Simulation summary

formula & symmetry & case & functional & cell volume per atom [Å3/atom] & observed \\
\hline
ordered Sn$_{0.5}$Si$_{0.5}$O$_2$ & #65 & at 2 gigapascals & DFT (PBE) & 10.1 & - \\
Cd1 Mg1 O4 Sn2 & #99 & - & DFT-LDA & 13.5 & - \\
hcp iridium & #194 & biaxially strained by +3% in the (11$\bar{2}$0) plane & DFT (PBE) & 15.1 & unstrained Ir (Fm-3m): volume 14.15 Å³/atom (diffraction) \\
2H-cuprous aluminate & #194 & biaxially strained by -1% in the (0001) plane & CHGNet 0.3.0 (machine-learned potential) & 10.1 & unstrained CuAlO2 (P63/mmc): volume 9.99 Å³/atom (diffraction) \\
C2 In1 Nb1 & #186 & - & DFT (PBEsol) & 15.2 & - \\
Ga4 La1 Pt4 Y1 & #99 & - & DFT (PBEsol) & 18.5 & - \\
NaBeAs & F-43m & - & AM05 & 16.1 & NaBeAs (P63/mmc): volume 18.85 Å³/atom (diffraction) \\
Al1 As6 Ga5 & #21 & biaxially strained by -2% in the (001) plane & GFN1-xTB (tight binding) & 23.2 & - \\
Co3 Cu2 & #156 & biaxially strained by -2% in the (0001) plane & PET-OMat-S (machine-learned potential) & 10.9 & - \\
Cd1 Mg1 S1 Se1 & #156 & +3.6% strain applied along the [11$\bar{2}$0] axis & PET-OMAD-S (machine-learned potential) & 25.6 & - \\
Al2O3 & R3m & -1.5% uniaxial strain along [11-20] & PET-MAD-S 1.6 (machine-learned potential) & 9.0 & unstrained Al2O3 (R-3c): volume 8.48 Å³/atom (diffraction) \\
ordered Ge$_{0.5}$Si$_{0.5}$O$_2$ & #65 & biaxially strained by -0.5% in the (100) plane & rigid-ion Morse (force field) & 8.8 & - \\
Ge1 O6 Si2 & #5 & +3% strain applied along the [100] axis & r2SCAN meta-GGA & 13.1 & - \\
Al5 In2 P7 & #119 & - & DFT (PBEsol) & 21.8 & - \\
In1 O4 Sc1 Zn1 & #160 & - & MACE-MPA-0 (machine-learned potential) & 13.2 & - \\
trigonal selenium & #154 & biaxially strained by +0.8% in the (0001) plane & r²SCAN+D3(BJ) & 26.9 & unstrained Se (P3121): volume 26.10 Å³/atom (diffraction) \\
InGa3P4 & R3m & +1.5% biaxial strain in the (0001) plane & PET-OMAD-S (machine-learned potential) & 21.9 & - \\
BaLaBiI8 & C2 & - & DFT (PBEsol) & 37.7 & - \\
As1 Mg2 Te2 & #194 & - & TPSS & 25.7 & - \\
Fe2CoMn & P2/m & - & PET-OMat-S (machine-learned potential) & 11.3 & - \\
Au1 Cu1 P1 & #129 & - & PET-OMat-S (machine-learned potential) & 16.2 & - \\
Ti3ZrO8 & Cmmm & - & r2SCAN meta-GGA & 9.7 & - \\
Li1 O7 Sc1 V2 & #5 & - & PBE+U & 13.5 & - \\
Hf1 S8 Ti2 Zr1 & #35 & - & SevenNet-0+D3(BJ) (machine-learned potential) & 20.8 & - \\